Compound	Space group	Functional	Volume [Å³/atom]	experimental value
trigonal molybdenum trioxide (MoO3)	P31c, no. 159	r2SCAN+rVV10	16.0	MoO3 (Pnma): volume = 12.69 Å³/atom (diffraction)
BaHoCu2O5	P4/mmm	r2SCAN	12.3	-